tetragonal CaTa₇O₉ (P4/mmm, tetragonal) (at the lattice parameters of BaTa₇O₉) was studied in r2SCAN, where its density of electronic states g(E) within roughly 0.4 eV on either side of the Fermi level equals 0.201 states/eV per atom, its modulus of rigidity (Hill average) equals 116.8 GPa, its Hill-averaged Young's modulus equals 295.6 GPa, its second-order elastic constant C11 equals 505.1 GPa, its second-order elastic constant C12 equals 99.53 GPa and its second-order elastic constant C13 equals 91.95 GPa. tetragonal Pt₈Al (I4/mmm, tetragonal) (-2% strain applied along the [001] axis) was studied in GFN1-xTB (tight binding), where its atomic volume equals 16 A^3/atom. Within r²SCAN+D3(BJ), monoclinic La₃Al₁₅Zr₅O₃₇ (Cc, monoclinic) (remark: doubtful: the cell isn't fully relaxed) is found to have an atomic volume of 11 A^3/atom. NbMnRuGa (F-43m) (-4.5% biaxial strain in the (001) plane) was studied in r²SCAN+rVV10, where its density of electronic states g(E) within roughly 0.2 eV on either side of the Fermi level equals 0.782 states/eV per atom, its ⟨vF⟩ equals 2.456 10⁵ m/s, its spin polarization near the Fermi level equals -49.84 %, its max. atomic spin moment ms equals 3.131 Bohr magnetons, its energy difference ΔE with respect to the unstrained lattice equals -11.12 meV atom⁻¹ and its mean biaxial stress (tension positive) equals 1.723 GPa. C14 Laves phase TaCo₂ (+3.6% isotropic strain within the (101̄0) plane) was studied in EAM (force field), where its energy difference ΔE with respect to the unstrained lattice equals 27.87 meV atom⁻¹ and its mean biaxial stress (tension positive) equals 9.038 GPa. MnPdN2 (I-42d) was studied in PET-OMat-S (machine-learned potential), where its second-order elastic constant C44 equals 14.86 GPa, its Poisson's ratio from the Hill-averaged bulk and shear moduli equals 0.445, its vL (polycrystal) equals 5.727 km s⁻¹, its polycrystalline transverse sound velocity equals 1.799 km s⁻¹ and its θD from elastic constants equals 271.6 K. monoclinic C₁₀H₄Br₂N₄S₄ (P2₁/c, monoclinic) was studied in HSE06+D3(BJ), where its lowest q = 0 optical phonon frequency ν_opt (minus sign if imaginary) equals 28.77 cm^-1. Within HISS, orthorhombic Mg₄NiRhRu₂Sb₄ (I222, orthorhombic) is found to have a density of electronic states g(E) within roughly 0.4 eV on either side of the Fermi level of 0.337 states/eV per atom. Within PBEsol, monoclinic CuNbO₃ (P2₁/c, monoclinic) (-2% isotropic strain within the (001) plane) is found to have a theoretical direct band gap of 0.844 eV. In experiments on unstrained CuNbO3 (C2/m), the smallest direct gap is 2.09 eV (powder, diffuse reflectance). triclinic C₄N₅S₃ (P1̄, triclinic) (under 6 GPa pressure) was studied in r²SCAN+rVV10, where its atomic volume equals 11 A^3/atom. Measurements on C4N5S3 (P-1) at ambient pressure find a volume of 13.91 Å³/atom (293 K, diffraction). Within SevenNet-0 (machine-learned potential), tetragonal Cr₃Fe₇Ni₂Pd₂ (P4mm, tetragonal) (remark: without LO-TO splitting) is found to have a highest Γ-point phonon frequency of 295 cm^-1. trigonal NaGeBiTe₃ (P3m1, trigonal) (+2% strain along [0001], no Poisson relaxation) was studied in DD-r²SCANH, where its theoretical direct band gap equals 1.522 eV. orthorhombic Ta₃W (Immm, orthorhombic) (+1.8% [100]/[010] shear strain) was studied in rev-vdW-DF2, where its theoretical band gap Eg equals 0.0 eV. tetragonal Fe₄CoPd₂Ni (I4/mmm, tetragonal) (+2.4% isotropic strain within the (001) plane) was studied in SevenNet-l3i5 (machine-learned potential), where its energy difference ΔE with respect to the unstrained lattice equals 7.529 meV atom⁻¹ and its mean biaxial stress (tension positive) equals 3.572 GPa. Ba3CaTi4O10 (I4/mmm) was studied in MACE-MPA-0 (machine-learned potential) (remark: without LO-TO splitting), where its highest Γ-point phonon frequency equals 574 cm^-1. Within r2SCAN, orthorhombic CV₂ (Pbcn, orthorhombic) is found to have an a-axis length of 4.513 Å, a b of 5.746 Å, a length of lattice vector c of 5.009 Å, a mass density of 5.825 g/cc, a mean distance to the closest neighbouring atom of 2.004 Å and a minimum first-shell distance around V of 2.004 Å. In the lab, it shows a = 4.57, b = 5.742, c = 5.026 Å (diffraction, on the paper's own axes). In the lab, CV2 (hexagonal close-packed, P63/mmc) shows a density of 5.665 g/cm³.